Compound	Space group	System	Functional	Remark	Result	lab value
Ir₃Co₄	#139	-	PBEsol	-	single-crystal elastic constant C13 201.6 GPa; single-crystal elastic constant C33 372.9 GPa; single-crystal elastic constant C44 211.9 GPa; highest spin moment of any atom 1.510 μB; νH 0.251; longitudinal acoustic velocity (polycrystalline average) 5.576 km s⁻¹	-
PtS	P42/m	Ta substituting for Pt (site 1 of 3), 1 in 16	MS1	doubtful: it includes the strain energy of another functional's geometry	substitution energy E_sub 1.05 eV	-
Sr2AsI	-	(11-20) film, about 9 Å thick (on the ordered crystal's own axes), with P for the outermost As	HSE06	-	calculated minimum direct band gap 1.830 eV	-
NbCrC₂	#123	-	BEEF-vdW	-	atomic volume 10.3 Å3/atom	-
AgIn₅(110) surface	#123	6.9 Å film	r²SCAN+rVV10	-	surface energy γ 0.58 J/m^2	-
Ni₂Au₃CuSn₆	#162	-	r²SCAN	-	formation energy from the elements -0.16 eV per atom	-
NaBaHgBi(110) surface	#216	5.7 Å film	HSE06	-	average distance from each atom to its closest neighbor 3.359 Å; distance between the top and bottom atomic planes of the slab 3.373 Å; min. internuclear distance 3.242 Å	-
Ti₅Co(101̄0) surface	#194	14.1 Å film	WC	-	density of states N(E) averaged over approximately EF ± 0.2 eV 1.221 states/eV per atom	-
CuPN2	I-42d	-	r²SCAN0	-	calculated widest band gap in the vicinity of the Fermi level 4.359 eV; calculated HOMO-LUMO gap 4.359 eV	-
gamma-InSe	-	-	HSE06@PBE	-	calculated band gap 1.00 eV	band gap = 1.25 eV (γ, single crystal, 298 K, PL peak energy, exfoliated multilayer flake about 20 nm thick, photoluminescence)
Co₄Fe₃Ni	#187	-	MEAM (force field)	doubtful: the cell and its end members may not have kept one structure	mixing energy relative to CoNi and CoFe in the P6̄m2 structure -11.39 meV/atom	-
Sr3Ca3Zn4Ga2	P3m1	-	MACE-MPA-0 (machine-learned potential)	-	compression modulus 28 GPa	-
PuH2	Fm-3m	La substituting for Pu, 1 in 8	PBEsol	not the ground state; doubtful	substitution energy E_sub -0.53 eV	-
MoSi2	Pnma	(001) surface, 8.4 Å film	LDA	-	density of states N(E) averaged over approximately EF ± 0.2 eV 0.266 states/eV per atom	-
ordered Mg₀.₂₅Hg₀.₂₅Zn₀.₅Te(112̄0) surface	#156	6.6 Å film	HSE06	-	surface energy γ 0.22 J/m^2	-
V₃Ru	#63	Ta_V (site 1 of 2), 8.33% Ta	PBEsol	-	density of states N(E) averaged over approximately EF ± 0.4 eV 0.691 states/eV per atom	-
Ti₃MoN₂(100) surface	#12	8.5 Å film	r²SCAN+SOC	-	density of states N(E) averaged over approximately EF ± 0.2 eV 0.595 states/eV per atom	-
MgLa₂YN	#123	neutral Va_La, 30-atom cell, from the pure elements	TM	doubtful: it includes the strain energy of another functional's geometry	formation enthalpy 2.57 eV	-
hexagonal CdTe	-	vanadium dopant on a Cd site, 1 in 18	PBEsol	doubtful: the moment doesn't fit the electron count, so bands are partly filled on this k-mesh	cell spin magnetic moment 2.75 μB; highest spin moment of any atom 2.401 μB	-
ScPt₆In	#123	Cd_In, 1 in 4	MS-PBEl	doubtful: it includes the strain energy of another functional's geometry	substitution energy E_sub 0.88 eV	-
CdZn7S6Se2	P1	-	HSE06	-	calculated widest band gap in the vicinity of the Fermi level 2.688 eV; calculated HOMO-LUMO gap 2.688 eV	-
Ca3MgIn4	P4/mmm	(110) surface, 13.1 Å film	HSE06	doubtful: the cell's symmetry or starting geometry may have kept it from a lower structure	density of states N(E) averaged over approximately EF ± 0.2 eV 0.331 states/eV per atom	-
Ti₅Si(100) surface	#65	9.8 Å film	r²SCAN	-	average distance from each atom to its closest neighbor 2.685 Å; distance between the top and bottom atomic planes of the slab 7.792 Å; min. internuclear distance 2.627 Å	-
ordered Ba₀.₅Ca₀.₅Zn₂O₃	#12	-	TM	doubtful: it includes the strain energy of another functional's geometry	formation energy from the elements -1.87 eV per atom	-
Sr₂ScSbO₆	#12	Bi_Sb, 1 in 4	HISS+SOC	-	calculated widest band gap in the vicinity of the Fermi level 5.399 eV; calculated HOMO-LUMO gap 5.399 eV	-
tetragonal Cu₂CdGeSe₄	-	Na_Cd, 1 in 4	MACE-MPA-0 (machine-learned potential)	-	substitution energy E_sub -0.59 eV	-
Nb5Cr	Cmmm	neutral Cr-on-Nb antisite (site 3 of 3), 24-atom cell	PBEsol	-	density of states N(E) averaged over approximately EF ± 0.4 eV 1.239 states/eV per atom	-
KTlO(010) surface	#12	7.2 Å film	PBEsol+D3(BJ)	doubtful: it includes the strain energy of another functional's geometry	surface energy γ 0.56 J/m^2	-
MnTe₂	#164	-	rVV10	-	compression modulus 36 GPa	MnTe2 (Pa-3): bulk modulus = 34.6 GPa (high-pressure neutron powder diffraction)
Nb14WZn	P4/mmm	neutral W-on-Nb antisite (site 1 of 5), 32-atom cell, from the pure elements	r²SCAN	-	formation enthalpy 0.00 eV	-
HfCuZn₄	#65	-	PBEsol	-	density of states N(E) averaged over approximately EF ± 0.4 eV 0.367 states/eV per atom	-
YAl₄Sn	#216	-	r²SCAN	-	density of states N(E) averaged over approximately EF ± 0.4 eV 0.541 states/eV per atom	-